First-principles data

At the LDA level, a two-dimensional (2D) nanosheet of CoC2N2S2 (C2/m, No. 12) (2 layers) shows an energy of cleavage of 0.19 J m-2.
At the PBEsol level, Au4Ag (R-3m) shows a lowest zone-centre optic mode frequency (negative when imaginary) of 32.83 cm-1.
According to PBEsol, Co5Ru2Ge2Si2 (P3m1, No. 156) has an atomic volume of 12.4 Å3/atom.
Experimentally, bulk Ni2KSe2 (I4/mmm) has a band gap of 0 eV (a metal, no gap). At the PBEsol level, Ni2KSe2 (101) (I4/mmm, No. 139) (3.7 Å film) shows a calculated bandgap of 0.00 eV.
According to PBE, NbTaO5 (P2_1/m, No. 11) has an a of 3.950 Å, a b of 3.856 Å, a c of 13.07 Å, a calculated density of 5.905 g cm⁻³, a mean nearest-neighbour (NN) spacing of 1.888 Å and an interaxial angle β in the conventional cell of 90.06 degrees.
According to AM05, Pb2InTlI6 (Amm2, No. 38) has a ΔE_mix vs. Cmcm TlPbI3 and Cmcm InPbI3 of 0.010 meV per atom.
At the r2SCAN level, AlCrNbC (11-20) (P-6m2, No. 187) (6.0 Å film) (remark: doubtful) shows a workfunction of 3.80 eV.
According to r2SCAN+rVV10, Ga substituting for Si in LaNi2SnSi (I4mm) (1 in 5) has a substitutional energy of 0.38 eV.